First-principles data

CaI4Li2 in No. 12, (110)-oriented surface, 13.0 Å thick film | LAK | calculated min. direct gap: 4.328 eV
β-AlH4Li, (001)-oriented surface, 5.2 Å thick film | PBEsol | calculated min. direct gap: 4.033 eV
rutile SnO2 in P42/mnm, (101) surface, 5.3 Å film | HSE06 | calculated min. direct gap: 2.408 eV [lab value: bulk SnO2 (tetragonal, P42/mnm): band gap = 3.6 eV]
AsBiS3 in No. 62, (010)-oriented surface, 3.8 Å thick film | HSE06 | calculated min. direct gap: 2.991 eV
Li2Na2PbSb2, (10-11)-oriented slab, thickness ≈ 8 Å, indices referred to the ordered cell | HSEsol | calculated min. direct gap: 0.781 eV
Mg2Zn3SSe4 in Imm2, (010) surface, 8.1 Å film | HISS | calculated min. direct gap: 3.571 eV
Al2Te3 in No. 9 | r2SCAN | calculated min. direct gap: 1.958 eV [lab value: Al2Te3 (wurtzite, P63mc): optical gap = 2.2 eV (300 K)]
CsRbTe3 in Cmc21, (110) surface, 13.7 Å film | LDA | calculated min. direct gap: 0.766 eV
AlBa2LiS4 in No. 11 | HSE03 | calculated min. direct gap: 3.156 eV
CaRb2Se4Zn2 in No. 12, (010)-oriented surface, 4.1 Å thick film | HSE06 | calculated min. direct gap: 3.128 eV
ClHOTh in No. 166, 2D sheet, 3 monolayers | rVV10 | calculated min. direct gap: 3.934 eV
Li2CdSiS4 in I-4, (100) surface, 8.4 Å film | r2SCAN | calculated min. direct gap: 3.074 eV [lab value: bulk Li2CdSiS4 (Pmn21): band gap = 3.76 eV]
OSrTeZn in No. 186, (11-20)-oriented surface, 10.4 Å thick film | HISS | calculated min. direct gap: 3.479 eV
Al3As5B2 in No. 44, (100)-oriented surface, 3.7 Å thick film | HISS | calculated min. direct gap: 2.511 eV
HKO in No. 14 | HSEsol | calculated min. direct gap: 5.504 eV
AuBa2IO2 in No. 166, (11-20)-oriented surface, 8.7 Å thick film | sX-LDA | calculated min. direct gap: 3.314 eV
CdS2Sn in No. 186 | HISS | calculated min. direct gap: 2.327 eV
ordered Ga0.75Al0.25As0.75Sb0.25 in No. 160, (11-20)-oriented surface, 10.2 Å thick film | HSEsol | calculated min. direct gap: 1.425 eV
MgNaSb in No. 129 | HSE06@PBE | calculated min. direct gap: 1.752 eV
Ga2MgTe4 in No. 121, (101)-oriented surface, 21.4 Å thick film | HISS | calculated min. direct gap: 1.890 eV
KAg2VO4 in I-42m, (100) surface, 8.7 Å film | PBEsol | calculated min. direct gap: 0.917 eV
ordered In0.8Al0.2P0.2Sb0.8 in No. 44, (010)-oriented surface, 11.2 Å thick film | HSE06 | calculated min. direct gap: 0.991 eV
AsO6PbV in No. 149 | HISS+SOC | calculated min. direct gap: 2.031 eV | harmonic mean of the directional hole effective masses: 0.586 m₀
AgSe2Y in No. 113, (100)-oriented surface, 13.2 Å thick film | r2SCAN+rVV10 | calculated min. direct gap: 1.741 eV
KNaCu2Te2 in P-3m1 | HISS | calculated min. direct gap: 2.065 eV | harmonic mean of the directional hole effective masses: 0.260 m₀
SeTeTlY in No. 187 | WC | calculated min. direct gap: 1.765 eV
Mg2STe in I-42d, (110) surface, 8.6 Å film | MS1 | calculated min. direct gap: 3.338 eV
InI2, (001) film, about 11 Å thick, with Br for the outermost I | r2SCAN | calculated min. direct gap: 2.416 eV
K2RbSb3Sn in No. 8, (010)-oriented surface, 4.3 Å thick film | PBEsol | calculated min. direct gap: 0.263 eV
F6OsRb2 in No. 225, (110)-oriented surface, 12.2 Å thick film | HSE12 (remark: doubtful) | calculated min. direct gap: 2.475 eV | largest local magnetic moment (spin contribution): 1.710 μ_B
In3GaPAs3 in Cm, (010) surface, 6.3 Å film | r2SCAN | calculated min. direct gap: 1.038 eV
N6ScY5 in No. 12, (010)-oriented surface, 15.3 Å thick film | HISS | calculated min. direct gap: 1.523 eV